Computed values

SnHf2SiO8 (Pm); GGA-PBE (remark: doubtful: it includes the strain energy of another functional's geometry); energy relative to the composition-weighted average of HfSnO4 and HfSiO4 in their Pmn21 forms 19.92 meV atom⁻¹
Cd4S3Se (P3m1); PBE0@PBE; calculated maximum bandgap in the neighbourhood of the Fermi energy 2.394 eV; calculated E_LUMO − E_HOMO 2.394 eV
Ti2WNbO8 (Cm); r²SCAN; D_calc 5.576 g cm⁻³; average nearest-neighbor distance 1.890 Å; a 12.53 Å; length of lattice vector b 3.848 Å; unit-cell parameter c 6.598 Å; β (conventional cell) 110.5 °
MnCd2S3 (P3m1), P-on-S substitution (PS) (next to 3 Cd and 1 Mn), 1 in every 12 substituted; r²SCAN (remark: not the ground state; doubtful: it includes the strain energy of another functional's geometry); substitution energy E_sub 2.30 eV
MgSnO2 (Aem2); GLLB-SC; calculated energy band gap 2.22 eV
Cu2GeSe3 (010) surface (Cc), 17.9 Å thick film; DFT-LDA (remark: doubtful: it includes the strain energy of another functional's geometry); surface formation energy 0.56 J/m²
SnSiO4 (Cmmm), Cl-on-O substitution (ClO) (4-fold site), 1 in every 16 substituted; GGA-PBEsol; a 6.146 Å; length of lattice vector b 6.791 Å; unit-cell parameter c 3.150 Å; average distance from the impurity site to the 4 nearest atoms 2.520 Å; relative change in mean atomic volume 10.05 %
Cd4PbS5 (010) surface (C2/m), 7.8 Å thick film; LAK; EA 3.99 eV
YP (001) surface (Fm-3m), 22.4 Å thick film; PBE+SOC; workfunction 4.13 eV
FeCuOSe (P3m1); GGA-PBE (remark: not the ground state); a 3.481 Å; unit-cell parameter c 5.985 Å; D_calc 5.668 g cm⁻³; average nearest-neighbor distance 2.095 Å; separation of the closest pair of atoms 1.985 Å
AgCuSn (I4/mmm), (001) surface, 12.8 Å film; GGA-PBE; workfunction 4.29 eV
TiScN2 (Pmmn); GGA-PBE; a 3.081 Å; length of lattice vector b 4.380 Å; unit-cell parameter c 6.200 Å
MnBa2O3 (001) surface (C2/c), 6.3 Å thick film; GGA-PBE (remark: not the ground state); EA 1.74 eV
hexagonal delafossite ScCuO2 (11-20) surface, 6.4 Å thick film; GGA-PBEsol; surface formation energy 1.05 J/m²
ZnLi (Cmmm); PET-MAD-S 1.6 (machine-learned potential); volume 14.2 A^3/atom [lab value: ZnLi (Fd-3m): volume 15.14 Å³/atom (diffraction)]
RuMo (11-20) surface (P-6m2), 4.1 Å thick film; revPBE; workfunction 3.98 eV
ZnCuO2 (P3m1); PBE+U; density of states within about 0.4 eV of the Fermi energy 0.571 states/eV per atom
WMo6 (C2/m); PET-OMat-S (machine-learned potential); polycrystalline shear modulus in the Voigt-Reuss-Hill approximation 115.9 GPa; VRH Young's modulus 301.8 GPa
CdZn2S3 (I-4m2); HSE06@PBE; calculated minimum direct band gap 2.559 eV
InAl3PAs2Sb (Pmm2); GGA-PBE; compression modulus 60 GPa
Li2HCl (10-10) surface (R-3m), 5.8 Å thick film; GGA-PBEsol; EA 1.71 eV
AlInAsSb (R3m), neutral missing Al atom (VAl), supercell of 28 atoms; GGA-PBEsol; density of states within about 0.4 eV of the Fermi energy 0.409 states/eV per atom
NiFe3B2 (110) surface (Fmm2), 3.6 Å thick film; GGA-PBEsol; magnetic moment per atom 1.13 μB/atom
Al2Ga2N3P (P3m1), neutral missing P atom (VP), supercell of 32 atoms; GGA-PBEsol; average displacement of first-nearest-neighbor atoms away from the defect site -0.151 Å; maximum change in position of a host atom 0.335 Å
ZnI2, Se-on-I substitution (SeI) in a sheet, 1 in every 24 substituted; r²SCAN; calculated maximum bandgap in the neighbourhood of the Fermi energy 2.301 eV; calculated E_LUMO − E_HOMO 0.959 eV
MoPI (P63mc); LDA (VWN); density of states within about 0.2 eV of the Fermi energy 0.254 states/eV per atom
GaIn2As3 (100) surface (Imm2), 8.4 Å thick film; GGA-PBEsol; surface formation energy 0.56 J/m²
ZnAgPt2 (110) surface (P4/mmm), 6.1 Å thick film; GGA-PBE; surface formation energy 1.42 J/m²
Mn3Ge (111) surface (Pm-3m), 6.2 Å thick film; GGA-PBE; workfunction 4.31 eV
Bi2Fe2Rb (I4/mmm); MACE-MPA-0 (machine-learned potential) (remark: without LO-TO splitting); highest Γ-point phonon frequency 180 1/cm
Sn3S2Se4 (Cm), sheet, 2 layers; PBE+D3(BJ) (remark: doubtful); EA 5.41 eV
GaLiNaH2 (I4mm); PET-OMat-S (machine-learned potential); compression modulus 30 GPa